{"formula": "Al3GaP3Sb", "sg": "Amm2", "xc": "r²SCAN+SOC", "volume [Å³/atom]": 22.5}
{"formula": "tin monotelluride", "sg": "Pnma", "case": "at 4 gigapascals", "xc": "r²SCAN+rVV10", "volume [Å³/atom]": 28.7, "observed": "SnTe (Fm-3m) at ambient pressure: volume 31.45 Å³/atom (diffraction)"}